Calculated properties

When HfSiS4 (space group C2/m) is calculated with r²SCAN+rVV10, the volume is 23 Å^3/atom.
We ran r²SCAN+rVV10 on Na3Sm2Er3Cl18 (space group P-6) and found that its volume is 23 Å^3/atom.
We ran DFT-r2SCAN on Cu5Be2In (space group P4/mmm) and found that its volume is 12 Å^3/atom.
Measurements on CsSn2Br5 (I4/mcm) find a volume of 34.36 Å³/atom (diffraction). We ran r²SCAN+rVV10 on CsSn2Br5 (space group I4/mcm) and found that its volume is 34 Å^3/atom.
When NaGeSiH (space group P3m1) is calculated with DFT-r2SCAN, the volume is 18 Å^3/atom.
We ran r²SCAN+rVV10 on CaZnSe2 (space group P-4m2) and found that its volume is 23 Å^3/atom.
When sodium hexachlorostannate (space group P-31m) is calculated with r²SCAN+rVV10, the volume is 26 Å^3/atom.
In the lab, Ni3S4 (Fd-3m) shows a volume of 16.05 Å³/atom (diffraction). We ran DFT-PBE on Ni3S4 (space group P-3m1) and found that its volume is 14 Å^3/atom.
We ran r²SCAN+rVV10 on Lu2HgS4 (space group P-1) and found that its volume is 25 Å^3/atom.
When Pb2HfO6 (space group Pbcn) is calculated with HSE06+D3, the volume is 13 Å^3/atom.
When Ce3InN (space group Pm-3m) (spin-unpolarized) is calculated with DFT-PBE, the volume is 24 Å^3/atom.
As measured, NaLi3SiO4 (I41/a) has a volume of 10.20 Å³/atom (293 K, diffraction). We ran DFT-r2SCAN on NaLi3SiO4 (space group I41/a) and found that its volume is 10 Å^3/atom.
We ran DFT-r2SCAN on osmium dinitride (space group Pnnm) and found that its volume is 9 Å^3/atom.
We ran r²SCAN+rVV10 on ThPtGe (space group F-43m) and found that its volume is 24 Å^3/atom.
When Cs5GdO4 (space group P2_1/m) is calculated with DFT-r2SCAN, the volume is 27 Å^3/atom.
When GdPd (Cmcm) is measured, the volume is 22.41 Å³/atom (diffraction). We ran DFT-r2SCAN on GdPd (space group Cmcm) and found that its volume is 23 Å^3/atom.
We ran DFT-r2SCAN on LaTh3N5 (space group R3m) and found that its volume is 17 Å^3/atom.
We ran DFT-r2SCAN on Ni3GaAl2 (space group P-3m1) and found that its volume is 12 Å^3/atom.
Measurements on Si2O3Cl2 (R-3) find a volume of 20.34 Å³/atom (291 K, diffraction). When Si2O3Cl2 (space group P321) is calculated with r²SCAN+rVV10, the volume is 23 Å^3/atom.
We ran DFT-r2SCAN on YNi2Th2N5 (space group Immm) and found that its volume is 13 Å^3/atom.
We ran r²SCAN+U on KVTeO6 (space group P3) and found that its volume is 15 Å^3/atom.
We ran DFT-r2SCAN on GaAlO3 (space group Pna2_1) and found that its volume is 10 Å^3/atom.
We ran DFT-r2SCAN on NaCu5S3 (space group P6_322) and found that its volume is 16 Å^3/atom.
We ran DFT-PBE on CsLa6Bi3 (space group I4/mmm) and found that its volume is 41 Å^3/atom.